Computed values

[DFT-r2SCAN] rutile ruthenium dioxide: electrical resistivity at 300 K = 33 μΩ-cm; vs observed: resistivity 35 μΩ cm (rutile, single crystal, 295 K)
[DFT-r2SCAN] Cu (space group Fm-3m): electrical resistivity at 300 K = 2 μΩ-cm; vs observed: resistivity 1.678 μΩ cm (polycrystal, 293 K, handbook value)
[DFT-PBEsol] TiTaMo2 (space group Fm-3m): electrical resistivity at 300 K = 12 μΩ-cm
[DFT-r2SCAN] bcc sodium, at 2 GPa: electrical resistivity at 300 K = 2 μΩ-cm; vs observed: Na (Im-3m) at ambient pressure: resistivity 4.35 μΩ cm (conductivity)
[DFT-PBEsol] TaVWC2 (space group R3m), on the lattice of HfVWC2: electrical resistivity at 300 K = 47 μΩ-cm
[DFT-PBEsol] Ti2Ag (space group I4/mmm): electrical resistivity at 300 K = 25 μΩ-cm
[DFT-PBEsol] body-centered tetragonal indium, +0.5% isotropic strain within the (110) plane: electrical resistivity at 300 K = 8 μΩ-cm; vs observed: unstrained In (face-centered tetragonal, I4/mmm): resistivity 8.37 μΩ cm (273 K)
[DFT-PBEsol] purple plague (AuAl2) (space group Fm-3m), +0.8% biaxial strain in the (110) plane: electrical resistivity at 300 K = 6 μΩ-cm; vs observed: unstrained AuAl2 (Fm-3m): resistivity 8 μΩ cm (295 K, quoted from Jan et al.)